Simulation summary

trigonal ordered WS0.5Se0.75Te0.75 [P3m1] by r²SCAN+rVV10 => volume per atom 21.7 Å3/atom
Sc2InAlN4 [Pmmm], +0.75% biaxial strain in the (001) plane by GGA-PBE => volume per atom 11.3 Å3/atom
CsMgBi [P4/nmm] by PET-OMAD-S (machine-learned potential) => volume per atom 37.3 Å3/atom
monoclinic ordered W0.5Mo1.5N [Cm], -1.5% biaxial strain in the (001) plane by r²SCAN => volume per atom 11.9 Å3/atom
antifluorite Mg2Sn, at 6 GPa by DFT-LDA => volume per atom 22.5 Å3/atom; vs expt.: Mg2Sn (Fm-3m) at ambient pressure: volume 25.80 Å³/atom (diffraction)
tetragonal lanthanum nickel zinc silicide LaNi2ZnSi [I4mm] by GGA-PBEsol => volume per atom 16.4 Å3/atom
tetragonal strontium ruthenium tin oxide Sr2RuSnO6 [I4/m], +0.5% biaxial strain in the (100) plane by GGA-PBE (remark: not the ground state) => volume per atom 13.3 Å3/atom
hexagonal intermetallic Mn3Ir2Al3 [P-6m2], +2% uniaxial strain along [0001] by SevenNet-0 (machine-learned potential) => volume per atom 15.7 Å3/atom